Calculated properties

With r2SCAN+U, we obtain for orthorhombic VTiO4 (Pmn2_1) a mean phonon frequency (Ti) of 304 cm-1, a mean phonon frequency (V) of 320 cm-1 and a mean phonon frequency (O) of 444 cm-1. With r2SCAN + SOC, we obtain for n-type conduction in rhombohedral Pt2RbS3 (R-3m) a Seebeck coefficient at 600 K (doping 1e+18 per cm³) of -630 μV/K, a Seebeck coefficient at 600 K (doping 1e+19 per cm³) of -433 μV/K, a Seebeck coefficient at 600 K (doping 1e+20 per cm³) of -240 μV/K and a Seebeck coefficient at 600 K (doping 1e+21 per cm³) of -80 μV/K. With r2SCAN+rVV10, we obtain for monoclinic Sn2S3 (tin sesquisulfide) (P2_1/m) a volume of 24.2 Å³/atom. As measured, Sn2S3 (Pnma) has a volume of 23.28 Å³/atom (diffraction). With r2SCAN, we obtain for Sc2S3 (Pnma) a mean on site force constant (Sc) of 125 N/m and a mean on site force constant (S) of 119 N/m.